DFT results

## Li₂CuN in P-3m1
r2SCAN+rVV10 results
average volume per atom: 10.6 Å³/atom

## KCoO₂ in C2/c
r2SCAN+U results
average volume per atom: 16.6 Å³/atom
observed: KCoO2 (P4/nmm): volume 14.36 Å³/atom (diffraction)

## YPt2Ge2 in I4/mmm
r²SCAN results
average volume per atom: 18.5 Å³/atom

## La₃Ag₃Sb₄ in I-43d
r²SCAN results
average volume per atom: 26.8 Å³/atom

## TmIr₂B₂ in Fddd
GGA-PBE results
average volume per atom: 14.5 Å³/atom

## vacancy-ordered double perovskite Rb2PdCl6 in Fm-3m
GGA-PBE results
average volume per atom: 29.5 Å³/atom
observed: volume 27.69 Å³/atom (diffraction)

## TmMg₄Tl₅ in P4/m
r²SCAN results
average volume per atom: 24.1 Å³/atom

## Ba₂FeAl₃O₈ in P3
r2SCAN+U results
average volume per atom: 15.3 Å³/atom